First-principles data

tetragonal barium iron zirconium oxide BaFe2ZrO6 (P4/mmm, no. 123) was studied in SevenNet-l3i5 (machine-learned potential) (remark: without LO-TO splitting), where its ω_max(Γ) equals 791 cm-1.
Al3As2Sb (I-4m2) was studied in PBEsol (remark: without LO-TO splitting), where its ω_max(Γ) equals 365 cm-1.
Within LDA, HfTiGe2 (Pmma) (remark: without LO-TO splitting) is found to have an ω_max(Γ) of 277 cm-1.
Within PET-OMat-S (machine-learned potential), zinc-blende cadmium selenide (+1.5% biaxial strain parallel to (111)) (remark: without LO-TO splitting) is found to have an ω_max(Γ) of 152 cm-1. In the lab, unstrained CdSe (zincblende, F-43m) shows a zone-centre TO phonon of 169 cm⁻¹ (300 K).
Within rigid-ion Morse (force field), Mg4SnSiO8 (F-43m) (remark: without LO-TO splitting) is found to have an ω_max(Γ) of 894 cm-1.
Within r2SCAN, rhombohedral magnesium cadmium selenide MgCdSe2 (R3m, no. 160) (-1% biaxial strain parallel to (10-10)) (remark: without LO-TO splitting) is found to have an ω_max(Γ) of 285 cm-1.
Within PBEsol, TaWCN (P3m1) (remark: without LO-TO splitting) is found to have an ω_max(Γ) of 726 cm-1.
ZnIn2SnO6 (R-3) was studied in SevenNet-l3i5 (machine-learned potential) (remark: without LO-TO splitting), where its ω_max(Γ) equals 612 cm-1.
cubic K-Ga-Hg compound KGaHg2 (F-43m, no. 216) (in the unit cell of KIn2Ga) was studied in PET-MAD-S 1.6 (machine-learned potential) (remark: without LO-TO splitting), where its ω_max(Γ) equals 155 cm-1.
Hf2Au (I4/mmm) (+4.5% biaxial strain in the (001) plane) was studied in revPBE (remark: without LO-TO splitting), where its ω_max(Γ) equals 160 cm-1.
GaAl2Sb2As (P3m1) was studied in PBEsol+D3(BJ) (remark: without LO-TO splitting), where its ω_max(Γ) equals 367 cm-1.
Within PET-OMAD-S (machine-learned potential), MgZnP2C2 (Pmm2) (remark: without LO-TO splitting) is found to have an ω_max(Γ) of 1191 cm-1.
Within PBEsol, nickeline (nickel arsenide) (P63/mmc, no. 194) (-2% biaxial strain parallel to (0001)) (remark: without LO-TO splitting) is found to have an ω_max(Γ) of 273 cm-1.
Within PET-OMat-S (machine-learned potential), Ta2TiC2 (R-3m) (remark: without LO-TO splitting) is found to have an ω_max(Γ) of 641 cm-1.
Within PET-OMAD-S (machine-learned potential), tetragonal hafnium oxide (+2% strain along the [001] axis, no transverse cell relaxation) (remark: without LO-TO splitting) is found to have an ω_max(Γ) of 654 cm-1. In the lab, unstrained HfO2 (P21/c) shows a highest zone-centre phonon of 773 cm⁻¹ (Raman scattering).
CsCl-type RuSi (Pm-3m) (-3% uniaxial strain along [001]) was studied in RPBE (remark: without LO-TO splitting), where its ω_max(Γ) equals 234 cm-1.
Within PET-OMat-S (machine-learned potential), orthorhombic Cd-Ga-Ta-Bi compound Cd2GaTaBi4 (Pmm2, no. 25) (remark: without LO-TO splitting) is found to have an ω_max(Γ) of 164 cm-1.
Within PBE, rhombohedral indium oxide (R3m, no. 160) (remark: without LO-TO splitting) is found to have an ω_max(Γ) of 571 cm-1. When In2O3 (cubic bixbyite, Ia-3) is measured, the highest zone-centre phonon is 628 cm⁻¹ (powder, 300 K, Raman scattering).
Within MEAM (force field), Co7Cu3 (Amm2) (remark: without LO-TO splitting) is found to have an ω_max(Γ) of 271 cm-1.
Within PBEsol, cubic lithium niobium sulfide Li3NbS4 (P-43m, no. 215) (+0.75% biaxial strain parallel to (001)) (remark: without LO-TO splitting) is found to have an ω_max(Γ) of 482 cm-1.
Au3Sn (P-6m2) was studied in LDA (remark: without LO-TO splitting), where its ω_max(Γ) equals 142 cm-1.
monoclinic TiSiN2O (Cc, no. 9) was studied in SevenNet-0+D3(BJ) (machine-learned potential) (remark: without LO-TO splitting), where its ω_max(Γ) equals 914 cm-1.
orthorhombic Co-Ni-Pd compound CoNi2Pd (Cmmm, no. 65) was studied in MACE-MPA-0 (machine-learned potential) (remark: without LO-TO splitting), where its ω_max(Γ) equals 271 cm-1.
Within PET-OMat-S (machine-learned potential), monoclinic magnesium cadmium cobalt oxide MgCdCo2O4 (Pm, no. 6) (remark: not the ground state; without LO-TO splitting) is found to have an ω_max(Γ) of 516 cm-1.
Within PET-OMat-S (machine-learned potential), FeCoB2 (Amm2) (remark: without LO-TO splitting) is found to have an ω_max(Γ) of 697 cm-1.
Within PET-OMat-S+D3(BJ) (machine-learned potential), cinnabar-type mercury selenide (in the unit cell of HgS) (remark: without LO-TO splitting) is found to have an ω_max(Γ) of 211 cm-1. In the lab, unstrained HgSe (F-43m) shows a highest zone-centre phonon of 133 cm⁻¹ (90 K, Raman scattering).
rhombohedral lithium iron platinum oxide Li3Fe3PtO8 (R-3m, no. 166) was studied in PET-OMat-S (machine-learned potential) (remark: not the ground state; without LO-TO splitting), where its ω_max(Γ) equals 576 cm-1.
Within MACE-MPA-0 (machine-learned potential), tetragonal lead magnesium zirconium oxide PbMgZr2O6 (P4/mmm, no. 123) (remark: without LO-TO splitting) is found to have an ω_max(Γ) of 812 cm-1.
Within PBEsol, alpha-titanium (P63/mmc, no. 194) (+2.25% strain along the [0001] axis, no transverse cell relaxation) (remark: without LO-TO splitting) is found to have an ω_max(Γ) of 168 cm-1.
Within SevenNet-0+D3(BJ) (machine-learned potential), orthorhombic Be2HgS2Se (Imm2, no. 44) (remark: without LO-TO splitting) is found to have an ω_max(Γ) of 516 cm-1.
Within PBEsol, tetragonal potassium sodium gallium telluride KNaGa2Te4 (I422, no. 97) ([110] axis strained uniaxially by +1%) (remark: without LO-TO splitting) is found to have an ω_max(Γ) of 223 cm-1.
2H-chromium diselenide (-1% biaxial strain parallel to (0001)) was studied in r²SCAN+rVV10 (remark: without LO-TO splitting), where its ω_max(Γ) equals 411 cm-1.